Computed values

| Crystal | Space group | Case | Functional | Result | measured |
|---|---|---|---|---|---|
| In2B2NAs3 | Amm2 | P = 9 GPa | HSEsol | density of states within about 0.2 eV of the Fermi level 0.239 states/eV per atom | - |
| MnFe2Pd2Ni7 intermetallic | Pmm2 | -3% (001) biaxial strain | PBEsol | longest distance from Pd to its first shell of neighbours 2.590 Å; strain normal to the (001) plane 3.403 % | - |
| CsLaTi2O6 (cesium lanthanum titanium oxide) | P4/mmm | - | PBEsol | volume 12 Å³ per atom | - |
| Ta2Pt9Ni intermetallic | P4/mmm | - | PBEsol | elastic constant C13 229.3 GPa; elastic constant C33 374.2 GPa; elastic constant C44 139.2 GPa; largest spin moment on one atom 0.488 μB; Poisson's ratio (Hill average) 0.327; longitudinal speed of sound in a polycrystal 4.562 km/s | - |
| ordered Cd0.5Zn0.5Te | R3m | -1% (0001) biaxial strain | bond-order (force field) | energy relative to the unstrained cell 1.139 meV/atom; mean in-plane stress, positive in tension -0.667 GPa | - |
| Mg4BiSe2Cl | I4/mmm | - | PBEsol | energy of formation -1.0 eV per atom | - |
| HfV2NiSi2 (hafnium vanadium nickel silicide) | R-3m | - | optB88-vdW | density of states within about 0.2 eV of the Fermi level 1.002 states/eV per atom | - |
| TaNiB2 (tantalum nickel boride) | Pnma | - | PBE | lattice constant a 6.039 Å; lattice constant b 3.116 Å; lattice constant c 8.180 Å | a = 6.041, b = 3.104, c = 8.171 Å (diffraction, on the paper's own axes) |
| Bi3Se4 (bismuth selenide) | R-3m | -3% (0001) biaxial strain | LDA | calculated band gap 0.0 eV | - |
| ordered WSe1.5Te0.5 | P-6m2 | - | r2SCAN+rVV10 | energy of formation -0.4 eV per atom | - |
| monoclinic digallium triselenide | - | -1% strain applied along the [001] axis | r2SCAN | longest distance from Se to its first shell of neighbours 2.470 Å; mean transverse strain 0.246 % | - |
| W5Mo intermetallic | C2/m | - | PBEsol | volume 16 Å³ per atom | - |
| ZrZn2Sb (zirconium zinc antimonide) | I-4m2 | - | PBEsol | lowest optical phonon at the zone centre (negative if imaginary) 81.67 cm⁻¹ | - |
| Nb5Se4 (niobium selenide) | I4/m | +1% (110) biaxial strain | GFN1-xTB (tight binding) | density of states within about 0.2 eV of the Fermi level 1.571 states/eV per atom | - |
| Pt2Si3 (platinum silicide) | P-3m1 | lattice parameters set to Pt2Al3 values | PBEsol | mean distance to the nearest neighbour 2.435 Å; mean distance from the Si site to its first shell of neighbours 2.756 Å | - |
| MoFeIrSn | R3m | - | PBEsol | net moment 0.0 μB per atom | - |